formula  symmetry  case  measured  method  result
Al$_4$PAs$_2$Sb  #121  (100)-oriented surface, 5.7 Å film  -  DFT-PBEsol  surface formation energy 0.47 J m⁻²
Sn$_2$ScLa$_9$  #123  V$_{Sn}^{0}$, 24-atom cell  -  DFT (LDA)  N(E) within ~0.4 eV of E$_F$ 1.367 states/eV per atom
monoclinic NaSbS$_2$  #15  (001)-oriented surface, 8.5 Å film  NaSbS2 (alloy, Fm-3m): smallest direct gap 2.0 eV (film, optical absorption)  DFT-HSE06  calculated direct band gap 1.425 eV
VOBr$_2$  #71  ultrathin sheet, 2 layers  -  rVV10  cleaving energy 0.34 J m⁻²